With r2SCAN+rVV10, we obtain for rhombohedral barium molybdenum fluoride (BaMoF$_6$) [R-3m, No. 166] a magnetic moment of 0.25 μ_B/atom. With LDA, we obtain for tetragonal intermetallic Cr$_2$CoAl$_3$ [P4/mmm, No. 123] (remark: not the ground state) a magnetic moment of 0.86 μ_B/atom. Calculations on monoclinic C6 Cr1 Ta2 Ti2 V1 [C2, No. 5] with PBEsol+SOC yield a magnetic moment of 0.09 μ_B/atom. With r2SCAN, we obtain for tetragonal intermetallic Zr$_2$Ti$_2$PbGa [I4mm, No. 107] a magnetic moment of 0.37 μ_B/atom. With r2SCAN, we obtain for cubic iron aluminum germanide (Fe$_4$Al$_3$Ge) [Im-3m, No. 229] a magnetic moment of 0.27 μ_B/atom. Calculations on hexagonal C1 N4 Ta3 Ti2 [P-6m2, No. 187] with WC yield a magnetic moment of 0.01 μ_B/atom. Calculations on tetragonal intermetallic HfCo$_2$Cu [P4/mmm, No. 123] with LDA yield a magnetic moment of 0.13 μ_B/atom. Calculations on tetragonal intermetallic ZrCrAu$_8$ [P4/m, No. 83] with r2SCAN yield a magnetic moment of 0.36 μ_B/atom. Calculations on tetragonal intermetallic ZrAl$_2$Mn$_3$ [P4/mmm, No. 123] with PBEsol (remark: doubtful: it relaxed to a cell whose proportions differ from the given one's by over 8%) yield a magnetic moment of 0.79 μ_B/atom. With optB88-vdW, we obtain for cubic intermetallic Co$_4$Ti$_3$Fe [Im-3m, No. 229] a magnetic moment of 0.66 μ_B/atom. Calculations on tetragonal cadmium copper zinc oxide (Cd$_2$CuZnO$_4$) [P-42m, No. 111] with PBEsol yield a magnetic moment of 0.13 μ_B/atom. With LAK, we obtain for Ba2CrNbSO5 [I4mm] (remark: not the ground state) a magnetic moment of 0.30 μ_B/atom. With PBEsol, we obtain for tetragonal intermetallic CoPt$_4$Ni [P4/mmm, No. 123] (uniaxial [100] strain of +2.25%) a magnetic moment of 0.67 μ_B/atom. Calculations on orthorhombic intermetallic FeIr$_5$ [Cmmm, No. 65] (+2.4% strain along the [100] axis, no transverse cell relaxation) with v2-sregTM yield a magnetic moment of 0.00 μ_B/atom. Calculations on rhombohedral manganese metasilicate (MnSiO$_3$) [R-3, No. 148] (-0.8% (0001) biaxial strain) with r2SCAN+rVV10 yield a magnetic moment of 0.00 μ_B/atom. With HSE06, we obtain for TiCuCoAl [F-43m] (on the lattice of TiIrCoAl) a magnetic moment of 0.34 μ_B/atom. With r2SCAN, we obtain for monoclinic intermetallic Rh$_2$Co$_3$Ni [C2/m, No. 12] (uniaxial [001] strain of +1%) a magnetic moment of 1.39 μ_B/atom. Calculations on cubic intermetallic TiMn$_2$Ga [Fm-3m, No. 225] (at the lattice parameters of WMn$_2$Ga) with LDA yield a magnetic moment of 0.71 μ_B/atom. Calculations on tetragonal intermetallic Ti$_2$PdCu [P4/mmm, No. 123] (at the lattice parameters of Sc$_2$PdCu) with r2SCAN+rVV10 yield a magnetic moment of 0.52 μ_B/atom. Calculations on rhombohedral manganese carbodiimide (MnCN$_2$) [R-3m, No. 166] with PBEsol+SOC yield a magnetic moment of 0.00 μ_B/atom. Calculations on tetragonal intermetallic Sc$_4$HfTiIn$_6$ [I4/mmm, No. 139] (+2.25% (001) biaxial strain, out-of-plane dimension fixed) with r2SCAN (remark: doubtful: two programs disagree under PBEsol) yield a magnetic moment of 0.28 μ_B/atom. Calculations on corundum-type V2O3 [R-3c] with optB88-vdW yield a magnetic moment of 0.76 μ_B/atom. With HSE06, we obtain for NbFeNiIn [Imm2] a magnetic moment of 0.54 μ_B/atom. With r2SCAN+D3(BJ)-ATM, we obtain for monoclinic S3 Se1 V1 Zr1 [Cm, No. 8] a magnetic moment of 0.17 μ_B/atom. With PBEsol+SOC, we obtain for Zr6Ga2FeN3 [C2/m] a magnetic moment of 0.15 μ_B/atom. Calculations on D03 Fe$_3$Ge (+3% (110) biaxial strain) with HISS (remark: doubtful: the cells may be in different spin or electronic states, so their differences needn't come from the stated change) yield a magnetic moment of 2.13 μ_B/atom. In experiments on unstrained Fe3Ge (Fm-3m), the saturation moment per atom is 1.323 μB (saturation magnetisation). With MS2, we obtain for rhombohedral intermetallic Zr$_2$VAl$_3$ [R-3m, No. 166] (uniaxial [0001] strain of -2.4%) a magnetic moment of 0.21 μ_B/atom. Calculations on Ba2FeInO6 [Fm-3m] with PBEsol+SOC (remark: not the ground state) yield a magnetic moment of 0.31 μ_B/atom. With HISS, we obtain for hexagonal vanadium cobalt silicide (VCoSi) [P-62m, No. 189] a magnetic moment of 0.89 μ_B/atom. Calculations on orthorhombic intermetallic MnFeCoSn [Pmmm, No. 47] with WC yield a magnetic moment of 1.45 μ_B/atom. In the lab, MnFeCoSn (alloy, F-43m) shows a saturation moment per atom of 1.01 μB (SQUID magnetometry). Calculations on cubic strontium zirconium manganese oxide (Sr$_2$ZrMnO$_6$) [Fm-3m, No. 225] with DD-PBE0 (remark: not the ground state) yield a magnetic moment of 0.30 μ_B/atom. Calculations on L12 VNi$_3$ with r2SCAN+SOC yield a magnetic moment of 0.28 μ_B/atom.